According to r2SCAN, a (301) slab of tetragonal ReTi2B2 in P4/mbm, tetragonal has a vacuum work function of 4.10 eV.
At the HSE06 level, TlBa2NbO6 in I4/m shows a heat of formation of -2.41 eV per atom.
According to HSE06, cubic Lu3GdO6 in Ia-3, cubic has a calculated smallest direct gap of 5.31 eV and a calculated electronic band gap Eg with SOC included of 5.18 eV.
At the r2SCAN, for the best-conducting or the mean polarisation level, LiCuMn5Te8 in P-42m (wavelength: 633, thickness: 10) shows a ħω_p of the lowest plasmon (most conductive polarisation or polarisation average) of 1.63 eV.
At the r2SCAN level, hexagonal BeSc3B5 in P-62m, hexagonal shows a shear modulus of 168 GPa and an elastic modulus of 381 GPa.
At the r2SCAN+rVV10 level, trigonal Sn4Ba2Te5S in P-3m1, trigonal shows a net magnetization of 0.00 μB per atom.
According to r2SCAN, Ba2CaFeMo2O9 in Pc has a heat of formation of -2.56 eV per atom.
Experiment gives SiC (phase not stated) a shear modulus of 169 GPa (296 K, listed among synthetic fibers) and a Young's modulus of 440 GPa (298 K). At the r2SCAN level, rhombohedral SiC in R-3m, rhombohedral shows a shear modulus of 34 GPa and an elastic modulus of 91 GPa.
According to r2SCAN, a (01-16) slab of trigonal Hf4In2Na3N8F in P3m1, trigonal has a surface energy of 1.17 J m⁻².
According to r2SCAN, tetragonal Hf2Th2P2O5 in I4/mmm, tetragonal has a compression modulus of 155 GPa.
According to r2SCAN+rVV10, tetragonal NbO2 in I41/a, tetragonal has an atomic volume of 11.6 Å³ per atom.
Measurements on In3As2P (alloy, F-43m) find a band gap of 0.7 eV (0 K, transmission edge and photoluminescence). At the HSE06 level, trigonal In3As2P in P3m1, trigonal shows a calculated band gap Eg of 0.68 eV.